Experiment gives MgCr2O4 (Fd-3m) a formation enthalpy of -2.641 eV/atom (298.15 K, assessed experimental thermochemistry). With r2SCAN+U, we obtain for magnesiochromite (magnesium chromite) a ΔH_f of -2.62 eV per atom.

Calculations on MnGa4As4Se in R3m, #160 with HSE06 yield a ΔH_f of -0.54 eV per atom.

With r2SCAN, we obtain for CuTiON in R3m, #160 a ΔH_f of -1.60 eV per atom.

Experiment gives CaAl2O4 (orthorhombic) a formation enthalpy of -2326 kJ/mol. With r2SCAN, we obtain for calcium monoaluminate in P63mc, #186 a ΔH_f of -3.14 eV per atom.

With r2SCAN, we obtain for Li11MgSi4 in P-43m, #215 a ΔH_f of -0.24 eV per atom.

Calculations on CrTiNbO6 in P-421m, #113 with r2SCAN yield a ΔH_f of -2.91 eV per atom.

Calculations on TaNbN2 in P-6, #174 with r2SCAN yield a ΔH_f of -1.35 eV per atom.

With r2SCAN, we obtain for Hf2Mn3Co in P4332, #212 a ΔH_f of -0.22 eV per atom.

Calculations on Li4CdGa2 in R-3m, #166 with r2SCAN yield a ΔH_f of -0.29 eV per atom.

In the lab, MgO2 (Pa-3) shows a formation enthalpy of -148.9 kcal/mol, or -2.152 eV/atom (298 K). Calculations on MgO2 in Pa-3 with r2SCAN yield a ΔH_f of -1.87 eV per atom.

When CrH (P63/mmc) is measured, the formation enthalpy is -6 kJ/mol (298 to 423 K). Calculations on CrH in Fm-3m (no spin) with r2SCAN yield a ΔH_f of 0.17 eV per atom.

In the lab, Hg2WO4 (phase not stated) shows a formation enthalpy of -958 kJ/mol, or -1.42 eV/atom (298 K). With HSE06, we obtain for mercury(I) tungstate in C2/c, #15 a ΔH_f of -1.35 eV per atom.

Calculations on MgCuGa2 in P42/mnm, #136 with r2SCAN yield a ΔH_f of -0.03 eV per atom.

Calculations on Li2MgSc4Ge2Si6O24 in P-1, #2 with r2SCAN yield a ΔH_f of -2.99 eV per atom.

With r2SCAN, we obtain for Ge2MoN4 in P63/mmc, #194 a ΔH_f of -0.35 eV per atom.

With r2SCAN+U, we obtain for CaGaF5 in C2/c, #15 (nonmagnetic calculation) a ΔH_f of -3.50 eV per atom.

Experiment gives CuAl2 (I4/mcm) a formation enthalpy of -9.75 kcal/mol, or -0.141 eV/atom (298 K). With r2SCAN+rVV10, we obtain for copper dialuminide in P4/mmm, #123 a ΔH_f of -0.10 eV per atom.

Calculations on LiPd in P-6m2, #187 with r2SCAN yield a ΔH_f of -0.41 eV per atom.

With r2SCAN+rVV10, we obtain for Ca2YAsSe2 in Immm, #71 a ΔH_f of -2.08 eV per atom.

With r2SCAN+U, we obtain for K3Fe2O4 in Fdd2, #43 a ΔH_f of -1.63 eV per atom.

With r2SCAN+rVV10, we obtain for Pd5Zn5Sb in P3m1, #156 a ΔH_f of -0.51 eV per atom.

With r2SCAN, we obtain for cubic perovskite SrTcO3 a ΔH_f of -2.42 eV per atom.

With r2SCAN, we obtain for Mn4CuGa2 in I4/mmm, #139 a ΔH_f of -0.13 eV per atom.

Calculations on Ni2GaSi2 in P63/mmc, #194 with r2SCAN yield a ΔH_f of -0.36 eV per atom.